Simulation summary

- zinc tin selenide ZnSn2Se4 (space group C2): r2SCAN+rVV10 bulk modulus 31 GPa
- Y-Mn-Ir-Ga compound Y2MnIr4Ga3 (space group P-4m2): r2SCAN bulk modulus 150 GPa
- Ti-Ni-Al compound TiNi6Al6 (space group Immm): r2SCAN bulk modulus 161 GPa
- Ba-Pd-Pt compound Ba8Pd2Pt (space group C2/m): r2SCAN bulk modulus 16 GPa
- chromium aluminum boride CrAlB (space group Cmcm): r2SCAN bulk modulus 206 GPa
- Ba5Mn3O12F (space group P6_3/m): r2SCAN+U bulk modulus 66 GPa
- CoP2O6 (space group C2/c): r2SCAN+U bulk modulus 70 GPa
- Ca-Zn-Al compound Ca2ZnAl (space group Amm2): r2SCAN bulk modulus 34 GPa
- strontium copper silicide Sr3Cu2Si2 (space group C2/m): r2SCAN bulk modulus 43 GPa
- Nb4SiTe4 (space group Pbam): r2SCAN+rVV10 bulk modulus 30 GPa
- barium strontium palladium silicide BaSrPdSi3 (space group Fmmm): r2SCAN bulk modulus 66 GPa
- lutetium titanium oxide Lu2Ti4O11 (space group C2/c): r2SCAN bulk modulus 169 GPa
- Hf-Nb-In compound HfNbIn2 (space group P4/mmm): r2SCAN bulk modulus 121 GPa
- La-Zn-Ga compound LaZn2Ga2 (space group I4/mmm): r2SCAN bulk modulus 80 GPa
- ZrPt5Ga (space group P4/mmm): r2SCAN bulk modulus 212 GPa
- Ce-Ir-In compound CeIrIn5 (space group P4/mmm): r2SCAN bulk modulus 78 GPa; vs measured: bulk modulus = 87.6 GPa (tetragonal HoCoGa5 type, powder, 295 K, high-pressure x-ray diffraction)